Simulation summary

- alpha-nickel sulphide: B3LYP lattice constant a 3.540 Å, lattice constant c 5.615 Å; vs observed: a = 3.437, c = 5.35 Å (B8_1 (NiAs type))
- KBiSe2 [R-3m]: LDA lattice constant a 4.196 Å, lattice constant c 22.501 Å; vs observed: a = 4.264, c = 23.029 Å (298 K, synchrotron powder diffraction)
- BiTl2P2S7 [C2/c, monoclinic]: OFR2 lattice constant a 23.105 Å, lattice constant b 6.674 Å, lattice constant c 18.518 Å, cell angle β 120.59 degrees
- vanadium aluminium carbide MAX phase: revPBE+D3 lattice constant a 2.848 Å, lattice constant c 12.920 Å; vs observed: a = 2.91, c = 13.14 Å (powder, XRD)
- YSAG (yttrium scandium aluminium garnet): revPBE lattice constant a 12.500 Å; vs observed: a = 12.271 Å (garnet)
- nickel (Ni): OFR2 lattice constant a 3.466 Å; vs observed: a = 3.524 Å (powder, standard reference value, from (222) reflection, X-ray diffraction)
- rock-salt chromium(III) nitride: r2SCAN lattice constant a 4.142 Å; vs observed: a = 4.148 Å (rock salt (B1), powder, varies with formation temperature, X-ray diffraction)
- ThSi2 [P6/mmm]: rVV10 lattice constant a 4.165 Å, lattice constant c 4.184 Å; vs observed: a = 4.136, c = 4.126 Å (AlB2 type, low-temperature form)
- blue gold (In2Au): AM05 lattice constant a 6.540 Å; vs observed: a = 6.51 Å (CaF2 type)
- CuTlSe2 [I-42d, tetragonal]: r2SCAN lattice constant a 5.898 Å, lattice constant c 11.857 Å; vs observed: a = 5.844, c = 11.65 Å (chalcopyrite, 298 K, low-temperature form)
- Cu2MgSiS4 [Pmn21]: revPBE lattice constant a 7.658 Å, lattice constant b 6.522 Å, lattice constant c 6.262 Å; vs observed: a = 7.563, b = 6.448, c = 6.179 Å (293 K, diffraction, on the paper's own axes)
- LuCd4O(BO3)3 [Cm]: B3LYP lattice constant a 7.997 Å, lattice constant b 15.928 Å, lattice constant c 3.491 Å, cell angle β 100.21 degrees
- orthorhombic platinum monogermanide: HSE06+D3 lattice constant a 5.698 Å, lattice constant b 3.628 Å, lattice constant c 6.034 Å; vs observed: a = 5.719, b = 3.697, c = 6.084 Å (diffraction, on the paper's own axes)
- Sn2K2S5 [C2/c, monoclinic]: vdW-DF3-opt2 lattice constant a 11.070 Å, lattice constant b 7.689 Å, lattice constant c 11.623 Å, cell angle β 107.92 degrees
- Pd3Si [Pnma]: rev-vdW-DF2 lattice constant a 5.784 Å, lattice constant b 7.592 Å, lattice constant c 5.312 Å; vs observed: a = 5.735, b = 7.555, c = 5.26 Å (diffraction, on the paper's own axes)
- CeRh3 [Pm-3m]: SCAN lattice constant a 4.016 Å; vs observed: a = 4.037 Å (Cu3Au type)